Computed values

Experimentally, NaBaP3O9·3H2O (P-1) has a volume of 11.88 Å³/atom (diffraction). At the r²SCAN0 level, NaBaP₃O₉·3H₂O (#2) shows a volume per atom of 11.7 Å3/atom.
At the DFT-r2SCAN level, the (20-1) surface plane of ScInTe₃ (#12) shows a VBM depth below vacuum of 5.34 eV.
According to r²SCAN+D4, HgSH (#14) has a net magnetic moment μ of 0.00 μB/atom.
According to DFT-HSE06, Li5Fe5Ti2O12 (P1) has a calculated direct band gap of 1.82 eV.
According to DFT-r2SCAN, the (131) surface plane of Fe₃Al₂Si₄ (#63) (nonmagnetic calculation) has a surface formation energy of 2.14 J/m^2.
According to rev-vdW-DF2, Sb₈Te₃ (#166) has a volume per atom of 31.9 Å3/atom.
According to DFT-HSE06, AgIn2Te3I (P1) has a calculated E_g of 1.64 eV.
According to rev-vdW-DF2, Pt₂TlBi (#187) has a mass per unit volume of 14.86 g/cm³, an energy relative to the most stable decomposition products of 0 meV/atom and a N(E_F) of 0.40 per eV per atom.
According to DFT-r2SCAN, Sr₄Nb₄O₁₁ (#123) has a volume per atom of 13.7 Å3/atom.
At the r²SCAN+rVV10 level, the (103) surface plane of CdIn₂GeN₄ (#121) shows a surface formation energy of 1.77 J/m^2.
According to diffusion Monte Carlo on cohesion (with LDA's fixed nodes), cubic K3Sb (Fm-3m) has a DMC cohesive energy of 1.85 eV per atom.
At the DFT-HSE06 level, CsAg₂Cl₃ (#71) shows a calculated direct band gap of 3.73 eV.
According to AFQMC on cohesion (with the RPA's size correction), SnAsSe (#12) has an AFQMC atomization energy per atom of 3.222 eV per atom and a relative correlation contribution to the cohesive energy of 60 %.
According to DFT-r2SCAN, the (211) surface plane of SrCaAl₄O₈ (#44) has a surface formation energy of 1.57 J/m^2.
At the DFT-r2SCAN level, the (211) surface plane of Th₂C (#227) shows a surface formation energy of 1.14 J/m^2.
At the DFT-r2SCAN level, Mg₂Al₂Se₃S₂ (#164) shows a compression modulus of 30 GPa.
According to DFT-PBEsol, GdZnGaGe₂ (#156) has a mass per unit volume of 7.18 g/cm³, an energy relative to the most stable decomposition products of 50 meV/atom and a N(E_F) of 0.13 per eV per atom.
According to DFT-r2SCAN, wolframite-type MnMoO₄ has a compression modulus of 130 GPa.
At the a photovoltaic cell's simulation (drift-diffusion from r²SCAN and HSE06, with an input set by hand) level, Ba₃MoN₄ (#61) (light: 405, lifetime: 1, gap: HSE06, bands: semilocal, electron mobility: 2, hole mobility: 2) (remark: with an input set by hand) shows a laser power converter efficiency at a wavelength of 405 nm of 47.9 %, an open-circuit photovoltage under laser excitation at 405 nm of 2.23 V, a short-circuit current per unit incident power under 405 nm laser illumination of 264 mA/W and a J–V curve fill factor at a laser wavelength of 405 nm of 81 %.
According to r²SCAN+rVV10, smithsonite (ZnCO₃) has a net magnetic moment μ of 0.00 μB/atom.
According to r²SCAN+DMFT at 600 K with a fixed double counting, Hf2NiSi2 (C2/m) has a DMFT magnetic-ion character of the band-edge states (lesser of the two edge values, 0 if there is no gap or a broad band defines it) of 0.00 %.
At the DFT-r2SCAN level, cubic perovskite CaNbO₃ shows a volume per atom of 12.8 Å3/atom.
At the r²SCAN+rVV10 level, the (100) surface plane of SiTeS (#12) shows a surface formation energy of 0.12 J/m^2.
According to DFT-r2SCAN, NaLa₂OsO₆ (#14) has a mass per unit volume of 7.25 g/cm³, an energy relative to the most stable decomposition products of -38 meV/atom and an E_coh of 6.06 eV per atom.
According to diffusion Monte Carlo on cohesion (with LDA's fixed nodes), NH₄CaCl₃ (#26) has a DMC cohesive energy of 3.62 eV per atom.
At the DFT-r2SCAN level, Co₂ZnSi (#123) shows a net magnetic moment μ of 0.00 μB/atom.
At the the RPA on the volume (on r²SCAN's orbitals) level, GaAsO₄·H₂O (#2) shows a V_0 (RPA) of 9.49 Å3/atom.
According to DFT-r2SCAN, La₂O (#123) has a mass per unit volume of 7.05 g/cm³, an energy relative to the most stable decomposition products of 40 meV/atom, an E_coh of 5.57 eV per atom and a N(E_F) of 0.99 per eV per atom.
At the G0W0 from r²SCAN level, BaSb₂O₆ (#162) shows a minimum direct G0W0 band gap (r2SCAN starting point) of 5.79 eV and a minimum direct gap minus fundamental gap from G0W0 on top of r2SCAN of 0.14 eV.
According to HSE06+D3, Cu₂CdSiTe₂S₂ (#5) has a calculated E_g of 1.82 eV.
At the DFT-r2SCAN level, YCoIn₅ (#123) shows a volume per atom of 22.0 Å3/atom.
According to DFT-r2SCAN, the (211) surface plane of SmMn₇O₁₂ (#204) has a surface formation energy of 1.28 J/m^2.